compound, symmetry, system, experimental value, functional, result
neodymium aluminate perovskite, R-3c, -, volume = 10.69 Å³/atom (diffraction), DFT-r2SCAN, atomic volume 10.6 Å3/atom
LaNiC2, Cmcm, -, -, DFT-r2SCAN, elastic shear modulus 83 GPa; elastic modulus 209 GPa
beta-sodium disulfide, -, -, "density = 2.05 g/cm³ (β, Li2O2 type)", DFT-HSE06, calculated E_g^dir 2.37 eV; ρ_calc 2.05 g cm⁻³; energy relative to competing phases -15 meV atom⁻¹
orthorhombic Cs2BaF4, Pbca, -, -, DFT-HSE06, net magnetic moment μ 0.00 μB/atom
tetragonal Cs2Zn3SnAs4, P4_2/mcm, -, -, r²SCAN+rVV10, E_f -0.46 eV atom⁻¹
RbBaGdH6, Pmn21, -, -, DFT-r2SCAN, E_f -0.51 eV atom⁻¹
orthorhombic bismuth oxysulfide (Bi2O2S), Pnnm, -, -, optB86b-vdW, atomic volume 17.8 Å3/atom
monoclinic FeRhSe4, P2_1/c, -, -, DFT-r2SCAN, atomic volume 18.4 Å3/atom
orthorhombic GdYB8, Cmmm, -, -, DFT-r2SCAN, ρ_calc 5.41 g cm⁻³; energy relative to competing phases 0 meV atom⁻¹; cohesive energy per atom 6.42 eV atom⁻¹; density of states at the Fermi level 0.10 per eV per atom
orthorhombic Co2VO4(AsO4), Amm2, element: Li, -, r²SCAN+U, average Li insertion potential 4.14 V; theoretical specific capacity for lithium insertion 71 mAh/g
tetragonal Y3Pt2AuPb3, I-4m2, spin polarisation off, -, DFT-r2SCAN, ρ_calc 10.66 g cm⁻³; cohesive energy per atom 4.88 eV atom⁻¹; density of states at the Fermi level 0.66 per eV per atom
Mn2WO6, P42/mnm, -, -, r²SCAN+rVV10, max. atomic moment 3.25 μB; magnetization 0.00 T; energy of the lowest non-ferromagnetic order relative to the ferromagnetic state -47 meV per magnetic atom
monoclinic NaScTi2O6, P2_1/m, -, -, DFT-HSE06, calculated E_g^dir 3.98 eV
monoclinic La3Ni5Zn4, Cm, -, -, DFT-r2SCAN, ρ_calc 8.04 g cm⁻³; cohesive energy per atom 3.71 eV atom⁻¹; density of states at the Fermi level 0.59 per eV per atom
monoclinic Fr2ZrCdPo4, C2, -, -, r²SCAN+rVV10, ρ_calc 6.74 g cm⁻³; energy relative to competing phases 14 meV atom⁻¹
tetragonal LaIrPtSi2, I4mm, -, -, DFT-r2SCAN, net magnetic moment μ 0.00 μB/atom